Calculated properties

According to LAK, Na3PS2Se2 (#9) (ordered, space group P1) (remark: doubtful: it includes the strain energy of another functional's geometry) has a total energy with respect to the Fmm2-ordered phase of 3.648 meV atom⁻¹. According to PBE+U, K3PdMnO4 (#63) has a net magnetic moment μ of 0.0 μB per atom. At the DFT (PBEsol) level, a sheet of AlFeP2S6 shows a unit-cell parameter a of 5.859 angstrom, a nearest-neighbor distance averaged over all atoms of 2.142 angstrom, a distance between the outermost atomic planes of 3.015 angstrom, a minimum first-shell distance around Fe of 2.455 angstrom and a maximum first-shell Fe–neighbour separation r_max of 2.455 angstrom. At the PET-OMAD-S (machine-learned potential) level, SiSn (Imm2) shows a frequency of the lowest Γ-point optical mode (negative values denote imaginary frequencies) of 62.13 cm⁻¹. At the DFT (PBEsol) level, a sheet of ZrSnSe4 (-1% biaxial strain in its plane) shows a near-Fermi-level density of states (DOS, window half-width ≈ 0.2 eV) of 0.195 states/eV per atom, a total energy per atom referenced to zero strain of 2.145 meV atom⁻¹ and an average in-plane stress (tensile positive) of -0.760 N/m. According to DFT (PBE), TaNbV3Mn (#160) (-1% (0001) biaxial strain) has a mean atomic volume of 15 Å³ per atom. According to SevenNet-l3i5 (machine-learned potential), ThCN (#12) (+2% (100) biaxial strain) has a total energy per atom referenced to zero strain of 3.433 meV atom⁻¹ and an average in-plane normal stress (+ tensile, − compressive) of 2.131 GPa. According to DFT (PBE), B2NP (#115) has a bulk modulus B0 of 221 GPa. At the DFT (PBE) level, GaAlAsSb (#156) ((0001)-plane biaxial strain: +1.6%, cell clamped out of plane) shows a nearest-neighbor distance averaged over all atoms of 2.568 angstrom, a minimum first-shell distance around Al of 2.578 angstrom and a maximum first-shell Al–neighbour separation r_max of 2.718 angstrom. At the PET-OMat-S+D3(BJ) (machine-learned potential) level, a sheet of WSSe (both in-plane lattice constants changed by +1%) (remark: without LO-TO splitting) shows a highest Γ-point phonon frequency of 414 cm⁻¹. At the SevenNet-0 (machine-learned potential) level, In2GaAlS6 (R3) shows a Hill-averaged shear modulus GH of 11.95 GPa, a Young's modulus (Voigt–Reuss–Hill average) of 33.75 GPa, an elastic stiffness constant C11 of 110.2 GPa, an elastic stiffness constant C12 of 74.73 GPa, an elastic stiffness constant C13 of 36.34 GPa and an elastic stiffness constant C33 of 81.80 GPa. At the DFT (PBEsol) level, Ag2CuSn (Pmm2) shows a formation enthalpy of 0.0 eV per atom. At the DFT (PBEsol) level, TiWN2 (#166) (at a pressure of 6 GPa) shows a mean atomic volume of 10 Å³ per atom. At the DFT (PBEsol) level, SrPbTi2O6 (#123) (-2% (001) biaxial strain) shows a directional harmonic mean hole mass ⟨1/mh*⟩⁻¹ of 0.714 m0. According to PET-OMat-S (machine-learned potential), WNbAl10 (#149) (ε_[0001] = -1%, uniaxial) has a mean atomic volume of 16 Å³ per atom. At the HSE06 hybrid DFT level, a sheet of GeSb2Te4 shows a calculated energy gap of 0.6 eV. According to PBE+D3(BJ), NbSe2 (#160) (at a pressure of 8 GPa) has a calculated energy gap of 0.0 eV. Measurements on NbSe2 (P63/mmc) at ambient pressure find a band gap of 0 eV (a metal, no gap). At the PBE+D3(BJ) level, CdZrO2Br2 (#99) (in the PbZrO2Br2 lattice) (remark: doubtful) shows a directional harmonic mean hole mass ⟨1/mh*⟩⁻¹ of 1.685 m0. According to DFT (PBEsol), InAl3P2As2 (#25) (at a pressure of 1 GPa) has a calculated smallest valence-to-conduction band gap at the same k-point of 1.266 eV. According to B3PW91, Al4Te2SeS (#156) (+3% (0001) biaxial strain) has a calculated energy gap of 1.8 eV. At the HSE06@PBE level, Hg2P3Cl (#15) (under uniaxial strain of +1.6% in the [100] direction, other dimensions fixed) shows a calculated smallest valence-to-conduction band gap at the same k-point of 2.143 eV. At the DFT (PBE) level, MgLu4Pd2Zn (#166) (-1.2% (0001) biaxial strain) shows a strain perpendicular to the (0001) plane of 1.120 %. According to DFT (PBEsol), HfTi3Si2Ge2 (Pm) (-1% uniaxial strain along [100]) has a near-Fermi-level density of states (DOS, window half-width ≈ 0.2 eV) of 0.283 states/eV per atom, a total energy per atom referenced to zero strain of 1.381 meV atom⁻¹ and a tension-positive uniaxial stress of -2.535 GPa. At the DFT (PBEsol) level, CdZnGeO4 (Imma) (on the lattice of CdZnSiO4) shows a calculated smallest valence-to-conduction band gap at the same k-point of 0.696 eV. At the PBEsol+U level, Mg4ZnSe5 (#87) (remark: doubtful) shows a directional harmonic mean hole mass ⟨1/mh*⟩⁻¹ of 0.320 m0. According to r2SCAN meta-GGA, MoNi (#123) (+1.6% (001) biaxial strain) has a frequency of the lowest Γ-point optical mode (negative values denote imaginary frequencies) of 178.8 cm⁻¹. According to DFT-LDA, Cu3Au-type TiPt3 has a bulk modulus B0 of 284 GPa. According to r2SCAN meta-GGA, spinel CuRh2Se4 (at a pressure of 5 GPa) has a mean atomic volume of 19 Å³ per atom. At the DFT (PBE) level, LiF shows a total (electronic + ionic) dielectric constant of 11. As measured, it has a static permittivity of 9.01. At the DFT (PBEsol) level, In6PAs5 (Pm) (+3% shear strain between [001] and [100]) shows a total energy per atom referenced to zero strain of 1.786 meV atom⁻¹ and a tangential stress of 0.695 GPa. At the DFT (PBE) level, Li2PtF6 (#136) (+1% (001) biaxial strain) shows a mean atomic volume of 12 Å³ per atom. Measurements on unstrained Li2PtF6 (P42/mnm) find a volume of 10.93 Å³/atom (150 K, diffraction). According to DFT-LDA, Hf3ZrO8 (#115) has a mean atomic volume of 11 Å³ per atom.